First-principles data

formula & symmetry & system & functional & remark & result & expt. \\
\hline
C15 TaCo₂ & Fd3̄m & - & r²SCAN+rVV10, corrected for spin-orbit coupling & - & formation energy -0.11 eV atom⁻¹ & - \\
full-Heusler Ni₂MnSn & - & - & OFR2 & - & net magnetic moment μ 1.04 μB/atom & saturation moment per atom 1.012 μB (saturation magnetisation) \\
Cs₂CrO₄ & Pnma & - & PBE+U & - & formation energy -2.12 eV atom⁻¹ & formation enthalpy -1430 kJ/mol (298 K, thermochemical tables) \\
Cr₃C₂ & Pnma & - & SCAN & - & formation energy 0.02 eV atom⁻¹ & formation enthalpy -87.8 kJ/mol (orthorhombic, 298 K) \\
Mo & - & - & revPBE & - & c33 453 GPa; c44 98.6 GPa; c66 98.6 GPa & C44 110 GPa (bcc) \\
Eu & Im-3m & - & HSE06 & - & isotropic shear modulus 9.25 GPa; isotropic modulus of elasticity E 22.2 GPa; isotropic transverse contraction ratio 0.201 & Eu (bcc, Im-3m): shear modulus 7.9 GPa (300 K), Young's modulus 18.2 GPa (298 K), Poisson's ratio 0.152 \\
pyrite-type RhSe₂ & Pa3̄ & - & r²SCAN+D3 & - & V/N 18.2 Å^3/atom & volume 17.84 Å³/atom (diffraction) \\
red bronze KMo₃O₉ & - & after r2SCAN+U structural relaxation & HSE06 & - & computed smallest direct band-gap energy E_g,dir 1.12 eV & - \\
ilmenite NiTiO₃ & R3̄ & - & r²SCAN+D4 & with HSE06's ε∞ & highest phonon frequency as q → 0 including the nonanalytic term 804 cm^-1 & - \\
elpasolite Cs₂NaBiCl₆ & - & - & PBE0 & - & V/N 33.0 Å^3/atom & volume 31.87 Å³/atom (298 K, diffraction) \\
β-FeB & Pnma & - & r²SCAN+D3 & - & Fe spin magnetic moment m_s 2.15 μ_B & ordered moment 1.1 μB (for Fe, 4 K, magnetisation) \\
γ-TiAl & - & - & vdW-DF3-opt2 & - & cell parameter a 2.803 Å; unit-cell parameter c 4.055 Å & TiAl (tetragonal P4/mmm): a = 2.826, c = 4.074 Å (phase in multiphase Dy-doped Ti-Al alloy, XRD Rietveld refinement) \\
CdGeP₂ chalcopyrite & - & - & r²SCAN+D3 & - & low-frequency dielectric constant 13.0 & static permittivity 12.02 (chalcopyrite) \\
Bi3FeMo2O12 & C2/c & - & revPBE & in its own antiferromagnetic order & net magnetic moment μ 0.00 μB/atom & - \\
Ca₂AlTaO₆ & P2₁/c & - & PBEsol & - & computed smallest direct band-gap energy E_g,dir 4.39 eV & - \\
GdPd & Cmcm & - & vdW-DF3-opt2 & in its own antiferromagnetic order & net magnetic moment μ 0.00 μB/atom & - \\
elpasolite Cs₂NaFeCl₆ & - & - & revPBE & - & highest phonon frequency as q → 0 including the nonanalytic term 251 cm^-1 & - \\
zircon-type LuVO4 & I41/amd & on the r2SCAN structure & r²SCANh & - & computed smallest direct band-gap energy E_g,dir 4.19 eV & band gap 3.8 eV (single crystal) \\
hexagonal MnPtGa & P63/mmc & - & SCAN & in its own antiferromagnetic order & net magnetic moment μ 0.00 μB/atom & saturation moment per atom 1.05 μB (Ni2In type, powder, magnetometry) \\
rhombohedral Sb & - & - & r²SCAN+rVV10, corrected for spin-orbit coupling & - & computed bandgap energy 0.00 eV & Sb (amorphous): band gap 0.1 eV \\
Heusler Co₂FeSi & - & - & PBEsol & - & net magnetic moment μ 1.32 μB/atom & saturation moment per atom 1.48 μB (1.8 K, SQUID magnetometry) \\
rock-salt KCl & Fm-3m & - & r2SCAN & - & E_coh 3.31 eV atom⁻¹ & cohesive energy 3.2 eV per atom \\
Cu3Au-type HfRh₃ & - & - & r²SCAN+rVV10, corrected for spin-orbit coupling & - & formation energy -0.78 eV atom⁻¹ & - \\
CdCl2 & R-3m & - & rev-vdW-DF2 & - & V/N 25.0 Å^3/atom & volume 24.94 Å³/atom (diffraction) \\